Calculated properties

Crystal; Symmetry; Method; Remark; Volume per atom [Å^3/atom]; experiment
Cs₄Li₄SeS₃; Cm, #8; DFT (PBEsol); doubtful: it relaxed to a cell whose proportions differ from the given one's by over 8%; 34.7; -
Fe₄Si₃Ge; Im3̄m, #229; MACE-MPA-0 (machine-learned potential); -; 10.5; -
SrPdIn; Pnma, #62; SevenNet-l3i5 (machine-learned potential); -; 25.7; -
La7NdRh2Ag6; Fmm2; DFT (PBEsol); -; 26.1; -
KAg₂VO₄; I4̄2m, #121; hybrid DFT (HSE06); -; 15.8; -
Sr₄ZnHg₃O₈; R3̄m, #166; SG4; -; 19.9; -
ZrNbO4F; C2/m; DFT (r2SCAN); -; 17.4; -
Bi₅SbS₉; Cm, #8; rev-vdW-DF2; -; 25.9; -
Ir4As4Te3Se; R3; DFT (PBEsol); -; 19.1; -
InGa4N4Sb; Cm; DFT (PBEsol); -; 14.6; -
Fe₃CoPtNi; Amm2, #38; DFT (PBEsol); -; 11.7; -
LaC₈; P6/mmm, #191; PET-OMAD-S (machine-learned potential); -; 11.2; -
InBi₃Te₄; I4/mmm, #139; DFT (r2SCAN); -; 33.4; -
L12 Pt3Ag; Pm-3m; DFT (PBEsol); -; 15.3; volume 14.83 Å³/atom (diffraction)
ZnCd₃Ga₂N₂O₄; P1, #1; DFT (r2SCAN); -; 13.8; -
ZrGe₅N₈; I4̄, #82; DFT (r2SCAN); -; 12.1; -
Mg₂CdHg₂Te₅; C222, #21; DFT (r2SCAN); -; 34.7; -
K₂TeCl₄I₂; I4/mmm, #139; DFT (PBEsol); -; 33.2; -
Mg₃SbAs₅; Cc, #9; PET-OMAD-S (machine-learned potential); -; 22.3; -
Sc₈SnBi₃; I4mm, #107; DFT (PBEsol); -; 23.6; -
Sr₅Ca₃Ni₄; P1, #1; DFT (r2SCAN); -; 33.9; -
Pd₈InAl₂; C2/m, #12; DFT (r2SCAN); -; 15.1; -
CsCl-type CsH; Pm-3m; vdW-DF-C09; -; 25.9; CsH (Fm-3m): volume 32.40 Å³/atom (diffraction)
zinc nitride fluoride (Zn₂NF); Fddd, #70; DFT (PBEsol); doubtful: it relaxed to a cell whose proportions differ from the given one's by over 8%; 11.0; -